TM gives lanthanum orthoferrite (P4/mbm) (remark: doubtful) an E$_{form}$ of -2.53 eV per atom. Experiment gives LaFeO3 (Pnma) a formation enthalpy of -2.801 eV/atom (compiled experimental thermochemistry). DFT-PBEsol predicts that CaSn$_2$O$_5$ (C2/c) has an E$_{form}$ of -2.03 eV per atom. r2SCAN+rVV10 predicts that Nb6WSi (Pm-3) has an E$_{form}$ of -0.22 eV per atom. DFT (r2SCAN) predicts that Zr$_2$Au$_4$Ag$_3$ (C2/m) has an E$_{form}$ of -0.34 eV per atom. DFT (LDA) gives CaY$_2$GaO (P4/mmm) an E$_{form}$ of -1.61 eV per atom. DFT-PBEsol predicts that FeGa (Pm$\bar{3}$m) has an E$_{form}$ of -0.11 eV per atom. SOGGA predicts that ZrTi$_5$Sn$_2$O (Cm) (remark: doubtful: it includes the strain energy of another functional's geometry) has an E$_{form}$ of -0.96 eV per atom. DFT (r2SCAN) predicts that AcRuCoO6 (P312) has an E$_{form}$ of -1.93 eV per atom. r2SCAN+rVV10 gives C$_5$H$_9$F$_4$Hg$_2$NO$_2$ (P1) (remark: doubtful: it includes the strain energy of another functional's geometry) an E$_{form}$ of -0.71 eV per atom. MS-B86bl gives ZrTaV$_4$ (I2$_1$2$_1$2$_1$) (remark: doubtful: it includes the strain energy of another functional's geometry) an E$_{form}$ of 0.00 eV per atom. MS2 gives AgCd$_2$AlTe$_4$ (I$\bar{4}$2m) (remark: doubtful: it includes the strain energy of another functional's geometry) an E$_{form}$ of -0.37 eV per atom. PET-OMat-S (machine-learned potential) gives TaWCo$_3$Cu (R3m) an E$_{form}$ of 0.01 eV per atom. SOGGA predicts that Hg$_2$SSe (R3m) (ordering with R3m symmetry, 12% of pairs unlike) (remark: doubtful: it includes the strain energy of another functional's geometry) has an E$_{form}$ of -0.16 eV per atom. PET-OMat-S (machine-learned potential) predicts that YPd$_2$Al$_3$ (P6/mmm) has an E$_{form}$ of -0.85 eV per atom. DFT-PBEsol gives cubic sodium tetraselenoantimonate an E$_{form}$ of -0.70 eV per atom. PET-OMAD-S (machine-learned potential) predicts that SrAg$_2$Ga$_3$ (P6/mmm) has an E$_{form}$ of -0.30 eV per atom. DFT (r2SCAN) predicts that TiIr$_2$Ge (Fm$\bar{3}$m) has an E$_{form}$ of -0.44 eV per atom. DFT (r2SCAN) predicts that Mg$_8$Ag$_6$AlSn (I4/mmm) has an E$_{form}$ of -0.15 eV per atom. LAK predicts that Mg$_3$Ga$_2$O$_6$ (R3m) (remark: doubtful: it includes the strain energy of another functional's geometry) has an E$_{form}$ of -2.58 eV per atom. DFT-PBEsol predicts that W$_3$MoO$_{12}$ (Pmm2) has an E$_{form}$ of -2.16 eV per atom. vdW-DF-C09 gives ZrNi2SiGe (I4mm) (remark: doubtful: it includes the strain energy of another functional's geometry) an E$_{form}$ of -0.71 eV per atom. RPA@r2SCAN gives MgIn (C2/m) an E$_{form}$ of -0.07 eV per atom. GAM gives Ti$_3$Co$_2$PdSi$_3$ (Cm) (remark: doubtful: it includes the strain energy of another functional's geometry) an E$_{form}$ of -0.16 eV per atom. rev-vdW-DF2 predicts that HfBr$_2$Cl (Amm2) has an E$_{form}$ of -1.67 eV per atom.